Simulation summary

* orthorhombic KAlSeTe in I2<sub>1</sub>2<sub>1</sub>2<sub>1</sub>, +2.4% uniaxial strain along [010]: MACE-MPA-0 (machine-learned potential) average volume per atom 33.4 Å³/atom
* cubic BN in F-43m, -0.5% biaxial strain in the (111) plane: GFN1-xTB (tight binding) average volume per atom 5.8 Å³/atom; vs expt.: unstrained BN (F-43m): volume 5.91 Å³/atom (diffraction)
* tetragonal CuZn<sub>2</sub>GaS<sub>4</sub> (copper zinc gallium sulfide) in I-4: PET-OMAD-S (machine-learned potential) average volume per atom 18.7 Å³/atom; vs expt.: CuZn2GaS4 (I-42m): volume 19.03 Å³/atom (299 K, diffraction)
* orthorhombic ordered Zr<sub>0.5</sub>Ti<sub>2.5</sub>O in Imm2: r2SCAN+D3(BJ)-ATM (remark: doubtful: the cells may differ in a second way, such as a distortion that only some of them made, so their differences needn't come from the stated change) average volume per atom 14.1 Å³/atom
* rhombohedral TlCu<sub>2</sub>InCl<sub>6</sub> (thallium copper indium chloride) in R-3, at 1 GPa: GGA-PBEsol average volume per atom 25.5 Å³/atom
* orthorhombic ordered Sc<sub>2</sub>Mo<sub>0.5</sub>W<sub>0.5</sub>N<sub>4</sub> in F222: r2SCAN meta-GGA average volume per atom 12.9 Å³/atom
* monoclinic Bi<sub>2</sub>Ti<sub>4</sub>O<sub>11</sub> (bismuth titanium oxide) in C2/m, +2% biaxial strain in the (001) plane: GGA-PBEsol average volume per atom 12.3 Å³/atom; vs expt.: unstrained Bi2Ti4O11 (C2/m): volume 12.24 Å³/atom (diffraction)
* LiH in R3m: BEEF-vdW average volume per atom 8.2 Å³/atom; vs expt.: LiH (Fm-3m): volume 8.45 Å³/atom (diffraction)
* trigonal ordered Ga<sub>0.5</sub>Al<sub>1.5</sub>AsBi in P3m1: HSE06 hybrid DFT average volume per atom 27.3 Å³/atom
* tetragonal KCuO (potassium copper oxide) in I4/mmm, -3% biaxial strain in the (001) plane: r2SCAN meta-GGA average volume per atom 18.7 Å³/atom; vs expt.: unstrained KCuO (I4/mmm): volume 19.82 Å³/atom (diffraction)
* orthorhombic HfTi<sub>2</sub>V<sub>6</sub>Mn<sub>3</sub> intermetallic in Immm, -2.4% biaxial strain in the (001) plane: r2SCAN meta-GGA average volume per atom 13.2 Å³/atom
* rhombohedral BaAlBSnO<sub>6</sub> in R3: vdW-DF2 average volume per atom 15.0 Å³/atom
* Pb2Sn2S3Se in R-3m: optPBE-vdW average volume per atom 27.2 Å³/atom
* monoclinic Au<sub>2</sub>CdGeS<sub>3</sub>Se in Cm: optPBE-vdW average volume per atom 24.8 Å³/atom
* GeSi7 in Cmm2: GGA-PBEsol average volume per atom 21.5 Å³/atom
* monoclinic ordered In<sub>0.5</sub>Ga<sub>0.5</sub>Se<sub>0.75</sub>S<sub>0.25</sub> in Pm: HSE06 hybrid DFT (remark: doubtful: the cell may not be fully relaxed) average volume per atom 31.1 Å³/atom
* BeCd2SeTe2 in Imm2: OFR2 average volume per atom 27.9 Å³/atom
* tetragonal LaRuCoAs<sub>2</sub> (lanthanum ruthenium cobalt arsenide) in I-4m2: r2SCAN meta-GGA average volume per atom 18.4 Å³/atom
* trigonal TiMoC (titanium molybdenum carbide) in P31m: PET-OMat-S (machine-learned potential) average volume per atom 12.6 Å³/atom
* Mg4HgO5 in I4/m: SevenNet-0 (machine-learned potential) average volume per atom 10.9 Å³/atom
* monoclinic ordered NaHgTe<sub>0.5</sub>Se<sub>0.5</sub> in C2/m: PET-MAD-S 1.6 (machine-learned potential) average volume per atom 31.5 Å³/atom
* tetragonal SrNi<sub>2</sub>Si<sub>2</sub>N in I4/mmm, +1% uniaxial strain along [100]: DFT-LDA average volume per atom 14.0 Å³/atom
* trigonal PbGeSi<sub>4</sub> in P3m1: PET-OMAD-S (machine-learned potential) average volume per atom 23.2 Å³/atom
* monoclinic MgCd<sub>2</sub>ZnSO<sub>3</sub> in Pm: r2SCAN meta-GGA average volume per atom 15.7 Å³/atom